{"compound": "Zn2CdMgO4", "space_group": "Pm", "method": "PW91", "calculated band gap [eV]": 0.8}
{"compound": "GaZr2", "space_group": "I4/mcm", "system": "neutral Ga antisite on the Zr site, 24-site supercell, μ_Zr at the Zr-rich limit", "method": "r2SCAN meta-GGA", "remark": "doubtful: it includes the strain energy of another functional's geometry", "E_form [eV]": 2.4}
{"compound": "In2Sc2YN5", "space_group": "Cm", "method": "DFT (PBEsol)", "length of lattice vector a [angstrom]": 10.82, "unit-cell parameter b [angstrom]": 3.279, "length of lattice vector c [angstrom]": 7.969}
{"compound": "(110) zincblende GaN surface", "system": "slab thickness = 9.5 Å", "method": "DFT (PBEsol)", "average nearest-neighbour interatomic distance [angstrom]": 1.905, "slab thickness between the outermost nuclei [angstrom]": 8.030, "closest atom–atom distance [angstrom]": 1.844}
{"compound": "MoHfCN", "space_group": "P3", "system": "neutral vacant Mo site (3-fold site), relative to the pure elements, supercell of 36 atoms", "method": "MACE-MPA-0 (machine-learned potential)", "E_form [eV]": 2.0}
{"compound": "Co3Ag", "space_group": "Pmmn", "system": "(100) surface, 4.1 Å film", "method": "DFT (PBE)", "average DOS within approximately ±0.2 eV of the Fermi level [states/eV per atom]": 1.109, "spin polarization near EF [%]": -68.06, "highest spin moment of any atom [μB]": 1.823}
{"compound": "(11-20) ZnCdSeTe surface", "space_group": "R3m", "system": "slab thickness = 19.7 Å", "method": "r2SCAN meta-GGA", "remark": "doubtful: it includes the strain energy of another functional's geometry", "surface formation energy [J/m²]": 0.3}
{"compound": "MgZn3O4", "space_group": "Amm2", "system": "(010) surface, 11.9 Å film", "method": "HSE06@PBE", "remark": "doubtful: the k-points may have missed a band edge, or a crossing of bands", "calculated direct band gap [eV]": 0.230, "experiment": "Mg0.25Zn0.75O (alloy, wurtzite, P63mc): band gap 3.8 eV (film, 300 K, optical absorption)"}
{"compound": "2H-AlN", "system": "Si-on-Al substitution, 1-in-24 replacement", "method": "DFT (PBE)", "length of lattice vector a [angstrom]": 3.125, "length of lattice vector c [angstrom]": 5.037, "average distance from the dopant site to its 4 nearest neighbors [angstrom]": 1.795, "lattice volume change on a per-atom basis [%]": 0.163}
{"compound": "Mo2NbCN2", "space_group": "P-6m2", "system": "B-on-C substitution, 1-in-4 replacement", "method": "DFT (PBEsol)", "average DOS within approximately ±0.4 eV of the Fermi level [states/eV per atom]": 0.209}
{"compound": "(100) ZrHf4C5 surface", "space_group": "C2/m", "system": "slab thickness = 18.9 Å", "method": "r2SCAN meta-GGA", "remark": "doubtful: it includes the strain energy of another functional's geometry", "surface formation energy [J/m²]": 4.3}
{"compound": "(10-10) Zr2HfN3 surface", "space_group": "P-3m1", "system": "slab thickness = 8.3 Å", "method": "DFT (PBE)", "remark": "doubtful: it includes the strain energy of another functional's geometry", "surface formation energy [J/m²]": 2.5}
{"compound": "CdMg4O5", "space_group": "Immm", "method": "DFT (PBEsol)", "atomic volume [Å³/atom]": 10}
{"compound": "CaY2Te2Se2", "space_group": "P2/m", "method": "PET-OMat-S (machine-learned potential)", "E_f [eV atom⁻¹]": -1.7}
{"compound": "WNbS4", "space_group": "Pmma", "system": "neutral W antisite on the Nb site, relative to the pure elements, supercell of 24 atoms", "method": "PBE+D3(BJ)", "E_form [eV]": 0.6}
{"compound": "CuAu-ordered Ga2PAs", "space_group": "P-4m2", "method": "r2SCAN meta-GGA", "length of lattice vector a [angstrom]": 3.930, "length of lattice vector c [angstrom]": 5.557}
{"compound": "Zn4CdS5", "space_group": "Cm", "method": "DFT (PBE)", "calculated largest energy gap near the Fermi level [eV]": 1.508, "calculated energy gap between occupied and unoccupied states [eV]": 1.508, "experiment": "Zn4CdS5 (alloy, F-43m): band gap 3.25 eV (film, 190 nm, optical absorption)"}
{"compound": "(11-20) La2SbBi surface", "space_group": "R-3m", "system": "slab thickness = 9.2 Å", "method": "DFT (PBE)", "calculated band gap [eV]": 0.0}
{"compound": "TaGe2", "system": "(0001) film, about 9 Å thick", "method": "DFT-LDA", "workfunction [eV]": 4.6}
{"compound": "WO3", "space_group": "P-421m", "system": "neutral vacant W site, 32-site supercell, μ_W at the W-rich limit", "method": "PET-OMAD-S (machine-learned potential)", "E_form [eV]": 12.5}
{"compound": "(11-20) TaNbC surface", "space_group": "P3m1", "system": "slab thickness = 4.7 Å", "method": "DFT (PBE)", "calculated band gap [eV]": 0.0}
{"compound": "Al2GaIn2Sb5", "space_group": "Imm2", "method": "MACE-MPA-0 (machine-learned potential)", "isotropic shear modulus μ (Hill approximation) [GPa]": 21.60, "Young's modulus E in the Hill approximation [GPa]": 56.06, "ν_VRH": 0.298, "HV (empirical estimate) [GPa]": 3.261}
{"compound": "B2 RuAl", "space_group": "Pm-3m", "method": "revPBE", "average DOS within approximately ±0.4 eV of the Fermi level [states/eV per atom]": 0.756}
{"compound": "(11-20) CrTiC2 surface", "space_group": "R-3m", "system": "slab thickness = 7.3 Å", "method": "DFT (PBEsol)", "remark": "doubtful", "workfunction [eV]": 4.5}
{"compound": "InGaSb2", "space_group": "P3m1", "system": "(11-20) surface, 6.7 Å film", "method": "DFT (PBE)", "calculated band gap [eV]": 0.5, "experiment": "bulk Ga0.5In0.5Sb (alloy, F-43m): band gap 0.34 eV"}
{"compound": "YCBr", "system": "2D sheet", "method": "DFT (PBE)", "length of lattice vector a [angstrom]": 3.792, "unit-cell parameter b [angstrom]": 7.038, "thickness t measured between outermost atomic centres [angstrom]": 6.667}
{"compound": "Ga4TeSe2S", "space_group": "P3m1", "method": "PBE+D3(BJ)", "calculated largest energy gap near the Fermi level [eV]": 0.358, "calculated energy gap between occupied and unoccupied states [eV]": 0.358}
{"compound": "CuAgF4", "space_group": "P21/c", "system": "2D sheet, thickness 1 layer", "method": "PBE+D3(BJ)", "E_f [eV atom⁻¹]": -1.1}
{"compound": "(100) GaIn2As2Sb surface", "space_group": "Imm2", "system": "slab thickness = 8.6 Å", "method": "revTPSS", "electron affinity χ [eV]": 3.8}
{"compound": "NiAs-type CrTe", "space_group": "P63/mmc", "system": "(11-20) surface, 4.0 Å film", "method": "r2SCAN meta-GGA", "workfunction [eV]": 4.4}
{"compound": "Zr2Rb2KCsF12", "space_group": "P3m1", "method": "PET-MAD-S 1.6 (machine-learned potential)", "isotropic shear modulus μ (Hill approximation) [GPa]": 13.75, "Young's modulus E in the Hill approximation [GPa]": 35.40, "max. Γ phonon freq. (computed cell) [cm^-1]": 564.9, "formation energy referenced to the P-3m1 phases of CsRbZrF6 and KRbZrF6 [meV/atom]": 2.221, "ν_VRH": 0.287, "aggregate compressional wave velocity VP [km s⁻¹]": 3.410}
{"compound": "MoP2", "space_group": "C2/m", "system": "(100) surface, 7.4 Å film", "method": "MACE-MPA-0 (machine-learned potential)", "surface formation energy [J/m²]": 1.5}